First-principles data

With PBEsol, we obtain for the (11-20) surface of NiAs-type ZrTe (space group P63/mmc) (5.6 Å film) (remark: doubtful: it includes the strain energy of another functional's geometry) a surface energy of 1.1 J/m2.
Calculations on a Ga_Al^0 center in Ga3AlP2As2 (space group R3m) (32-atom cell) with PBE yield a mean outward shift of the defect site's first shell of neighbours of 0.007 Å and a largest shift of a host atom of 0.008 Å.
Calculations on an Ag_Pb^0 center in Ag5Pb2O6 (space group P-31m) (26-atom cell, from the pure elements) with SCAN (remark: doubtful: it includes the strain energy of another functional's geometry) yield a defect formation energy of 3.3 eV.
Calculations on W2MoS6 (space group Cm) with MACE-MPA-0+D3(BJ) (machine-learned potential) yield an energy of formation of -1.0 eV/atom.
With MACE-MPA-0 (machine-learned potential), we obtain for HfWTe8 (1 0 0) (space group P422) (19.4 Å film) a surface energy of 0.1 J/m2.
With PBEsol, we obtain for Ge substituting for Bi in BiPO5 (space group Cc) (1 in 6) (remark: doubtful: it includes the strain energy of another functional's geometry) a substitution energy of 1.5 eV.
Calculations on W2MoS3Se3 (space group Cm) with HSE06@PBE yield a theoretical smallest direct gap of 2.137 eV.
Calculations on TiTaRu2 (space group P4/mmm) with LDA yield a density of states within about 0.4 eV of the Fermi level of 1.045 states/eV per atom.
With PET-OMat-S (machine-learned potential), we obtain for NaNbO3 (space group R3c) a volume of 13 Å³/atom. Experimentally, it has a volume of 11.93 Å³/atom (84 K, diffraction).
Calculations on a Hf_La center (site 3 of 3) in La3ScO6 (space group R3) (1 in 9) with PBEsol yield a net spin moment of the cell of 1 μB and a largest spin moment on one atom of 0.088 μB.
Calculations on a 2D sheet of Sb2STe2 (space group R3m) (1 layer) with HSE03 (remark: doubtful) yield an ionization energy of 5.0 eV.
Calculations on a V_Sn^0 center (site 4 of 5) in CdSn5S6 (space group Pm) (24-atom cell, from the pure elements) with optB86b-vdW (remark: doubtful: it includes the strain energy of another functional's geometry) yield a defect formation energy of 1.7 eV.
With SevenNet-l3i5 (machine-learned potential), we obtain for a neutral Se vacancy in a sheet of GeSe2 (36-atom cell, Ge-rich) a defect formation energy of -0.2 eV.
Calculations on CsTlI2 (10-10) (space group P-3m1) (13.5 Å film) with HSE06@PBE yield a theoretical smallest direct gap of 3.704 eV.
Calculations on Ba6SiGeO10 (space group I-42m) with PBEsol (remark: doubtful: the cell and its end members may not have kept one structure) yield an energy of mixing from Ba3GeO5 and Ba3SiO5 in the I4/mcm structure of 2.336 meV/atom.
With rVV10, we obtain for AuGaSeTe (11-20) (space group R3m) (8.6 Å film) an ionization energy of 5.2 eV.